formula & space group & system & theory & remark & result & experimental value \\
\hline
beta-tin silicon & - & (001)-oriented surface, 7.9 Å film & DFT-PBEsol & - & workfunction 4.68 eV & Si (Fd-3m): work function = 4.85 eV (single crystal, (001) face, 2x1 reconstructed clean surface) \\
ordered Ge₀.₅Sn₁.₅SiN₄ & Pm & - & DFT-PBEsol & doubtful & hole effective mass (harmonic mean over directions) 8.836 m_0 & - \\
Ta3Nb5N8 & P3m1 & O substituting for N (site 1 of 8), 12.5% O & optB88-vdW & - & electronic density of states near the Fermi level (within about 0.4 eV) 0.202 states/eV per atom & - \\
rhodium silicide & P2₁/c & (001)-oriented surface, 7.7 Å film & PET-MAD-S 1.6 (machine-learned potential) & - & specific surface energy 1.60 J m-2 & - \\
Mn₂CsP₂ & I4/mmm & Pᵢ⁰ center, 25-atom cell & DFT-PBEsol & - & max. displacement of host atoms 2.542 angstrom & - \\
rhombohedral germanium monotelluride & - & Ga_{Ge} center, 1 in 16 & DFT-r2SCAN & - & calculated largest energy gap near the Fermi level 0.347 eV; calculated energy of the lowest unoccupied state relative to the highest occupied state 0.000 eV & undoped GeTe (distorted rock salt, R3m): band gap = 0.6 eV \\
scandium mononitride & - & (001)-oriented slab, about 11 Å thick & revPBE & - & calculated band gap 0.00 eV & - \\
GePbSi2C3Sn & Cm & - & DFT (LDA) & - & electronic density of states near the Fermi level (within about 0.4 eV) 0.106 states/eV per atom & - \\
CrPtSb₂ & - & (101̄0)-oriented slab, about 7 Å thick & DFT (LDA) & - & workfunction 4.81 eV & - \\
Cs2ClBr & R-3m & (10-10) surface, 8.9 Å film & DFT-PBE & - & EA 1.95 eV & - \\
Al₃Cu₄ & R3̄m & (112̄0)-oriented surface, 6.7 Å film & DFT-PBE & - & electronic density of states near the Fermi level (within about 0.2 eV) 0.331 states/eV per atom & - \\
ordered Al₀.₅In₀.₅CuO₂ & P3̄m1 & - & DFT-PBE & - & atomic volume 12.2 A^3/atom & - \\
ordered AlP₀.₆Sb₀.₄ & I4̄m2 & (100)-oriented surface, 8.1 Å film & DFT-PBE & - & IP 5.02 eV & - \\
SiSe2 & - & sheet & DFT-r2SCAN & - & EA 3.11 eV & - \\
NiPtGeSi & P2₁/m & - & DFT-PBEsol & - & electronic density of states near the Fermi level (within about 0.2 eV) 0.368 states/eV per atom & - \\
HgMgSeTe & R3m & (11-20) surface, 6.7 Å film & DFT-PBE & - & specific surface energy 0.24 J m-2 & - \\
Mg3P2 & P-3m1 & (11-20) surface, 12.4 Å film & DFT-PBEsol & - & EA 3.40 eV & - \\
ordered Hf₀.₅Ti₀.₅Si & Pmn2₁ & (100)-oriented surface, 7.4 Å film & DFT-PBE & - & workfunction 3.76 eV & - \\
Ti₂AgNaRb₂O₆ & C2 & - & LDA+U & - & calculated band gap 2.60 eV & - \\
CuAgI₂ & P2₁/m & isolated sheet, 2 layers & PBE+D3(BJ) & - & cleavage energy Ecl 0.34 J m-2 & - \\
PtSnSe₄ & C2/m & isolated sheet, 1 layer & vdW-DF-C09 & - & EA 4.70 eV & - \\
B₂NP & R3m & B_{P}⁰ center, 52-atom cell & DFT-r2SCAN & - & avg. 1NN radial relaxation around the defect (+ outward, − inward) -0.154 angstrom; max. displacement of host atoms 0.162 angstrom & - \\
tungsten disulphide & - & Vac_{S}⁰ center in a sheet, 36-atom cell & DFT-PBEsol & - & EA 4.39 eV & - \\
MgCd3Zn4O8 & R-3m & - & DFT-PBEsol & - & enthalpy of formation -1.39 eV atom⁻¹ & - \\
SnSi4C3Ge2 & P3m1 & (11-20) surface, 6.9 Å film & DFT-PBEsol & - & calculated band gap 0.00 eV & - \\
ordered AlTe₀.₅Se₀.₅ & - & As_{Te} center (site 3 of 3) in a sheet, 16.7% As & DFT-PBEsol & - & out-of-plane distance between the outermost atoms 5.292 angstrom; average distance from the dopant site to its 3 nearest neighbors 2.415 angstrom; relative change in area per atom -0.045 % & - \\
iron & - & (001)-oriented slab, about 7 Å thick, with Co for the outermost Fe & DFT-PBE & - & nearest-neighbor distance averaged over all atoms 2.409 angstrom; out-of-plane distance between the outermost atoms 5.531 angstrom; distance from a substituted site to the nearest host atom in the film 2.388 angstrom & - \\
α-aluminum & - & Sn_{Al} center, 1 in 27 & DFT-PBE & doubtful & substitutional energy 0.97 eV & - \\
zincblende aluminium phosphide & - & (110)-oriented surface, 9.7 Å film & SevenNet-l3i5 (machine-learned potential) & - & specific surface energy 0.87 J m-2 & - \\
ordered W₀.₂₅Mo₀.₇₅S₂ & Imm2 & Vac_{Mo}⁰ center (site 2 of 2), 24-atom cell & DFT-PBE & - & calculated energy of the lowest unoccupied state relative to the highest occupied state 0.000 eV & - \\
1T-SnSe2 & P-3m1 & sheet, 2 layers & PBE+D3 & - & EA 5.28 eV & SnSe2 (P-3m1): electron affinity = 5.18 eV (n-type) \\
Ru₃Nb & P4/mmm & Cu_{Ru} center (site 2 of 2), under -1.6% of biaxial strain in the (001) plane, 16.7% Cu & DFT-PBEsol & - & lattice parameter along the a axis 3.788 angstrom; c-axis lattice parameter 3.858 angstrom; average distance from the dopant site to its 12 nearest neighbors 2.695 angstrom; volumetric strain based on volume per atom -1.620 % & - \\